Computed values

moissanite-6H (SiC), initial space group P63mc, form 2 by PBEsol -> energy relative to the P63mc (form 1) phase 0.20 meV atom⁻¹
BiSb3Te6 (R3m), -1% uniaxial strain along [1-100] by PBE+D3(BJ) -> computed band gap 0.00 eV; vs measured: unstrained BiSb3Te6 (alloy, R-3m): band gap 0.17 eV (FTIR absorption edge)
GeCrTe3, isolated sheet, biaxial in-plane strain ε = +3.6% by HSE06 -> valence band maximum below the vacuum level 5.76 eV
YGa4AlN6 (Cm) by SevenNet-l3i5 (machine-learned potential) -> heat of formation -0.79 eV atom⁻¹